Computed values

Within HSE06 hybrid DFT, YAlCO in No. 186 (remark: without LO-TO splitting) is found to have a maximum zone-center phonon frequency (no LO-TO splitting) of 803 1/cm. Within DFT (PBEsol), SrSnTeO₆ in No. 149 (remark: without LO-TO splitting) is found to have a maximum zone-center phonon frequency (no LO-TO splitting) of 660 1/cm. Within MACE-MPA-0 (machine-learned potential), InGa3NP2As in Pmm2 (+3% biaxial strain in the (001) plane) (remark: without LO-TO splitting) is found to have a maximum zone-center phonon frequency (no LO-TO splitting) of 436 1/cm. Within r2SCAN meta-GGA, YZnSn2 in P4/nmm (-0.5% biaxial strain in the (001) plane) (remark: without LO-TO splitting) is found to have a maximum zone-center phonon frequency (no LO-TO splitting) of 184 1/cm. Within r2SCAN meta-GGA, InGa₃Sb₄ in No. 8 (remark: without LO-TO splitting) is found to have a maximum zone-center phonon frequency (no LO-TO splitting) of 217 1/cm. Within PET-MAD-S 1.6 (machine-learned potential), Cd₂Hg₂ZnSe₅ in No. 8 (remark: without LO-TO splitting) is found to have a maximum zone-center phonon frequency (no LO-TO splitting) of 204 1/cm. Within r2SCAN meta-GGA, Cd3SnS2Se2 in Cmmm (on the lattice of Pb3SnS2Se2) (remark: without LO-TO splitting) is found to have a maximum zone-center phonon frequency (no LO-TO splitting) of 153 1/cm. Within rVV10, HfTe₂S in No. 11 (remark: without LO-TO splitting) is found to have a maximum zone-center phonon frequency (no LO-TO splitting) of 274 1/cm. Ca₂PtGaN in No. 123 was studied in r2SCAN meta-GGA (remark: without LO-TO splitting), where its maximum zone-center phonon frequency (no LO-TO splitting) equals 733 1/cm. Cs₂SeI₄ in No. 139 ((001)-plane biaxial strain: -2.4%) was studied in HSE06 hybrid DFT (remark: without LO-TO splitting), where its maximum zone-center phonon frequency (no LO-TO splitting) equals 140 1/cm. Within r2SCAN meta-GGA, TiNbNi₂Zn₂ in No. 164 (ε_[11̄00] = -1%, uniaxial) (remark: without LO-TO splitting) is found to have a maximum zone-center phonon frequency (no LO-TO splitting) of 320 1/cm. Within MACE-MPA-0 (machine-learned potential), Zn₃STe₂ in No. 21 (remark: without LO-TO splitting) is found to have a maximum zone-center phonon frequency (no LO-TO splitting) of 228 1/cm. Within r²SCAN+D3(BJ), SOCl2 in P21/m (at 1 GPa) (remark: without LO-TO splitting) is found to have a maximum zone-center phonon frequency (no LO-TO splitting) of 1246 1/cm. Within rev-vdW-DF2, BeSe in P-3m1 (remark: without LO-TO splitting) is found to have a maximum zone-center phonon frequency (no LO-TO splitting) of 501 1/cm. In experiments on BeSe (F-43m), the highest zone-centre phonon is 501 cm⁻¹ (film, Raman scattering). Within DFT (PBEsol), CoNiCuAl₂ in No. 156 (sheared by +4.5% between the [0001] and [11̄00] axes) (remark: without LO-TO splitting) is found to have a maximum zone-center phonon frequency (no LO-TO splitting) of 414 1/cm. MgAu₂Al in No. 123 was studied in DFT (PBEsol) (remark: without LO-TO splitting), where its maximum zone-center phonon frequency (no LO-TO splitting) equals 275 1/cm.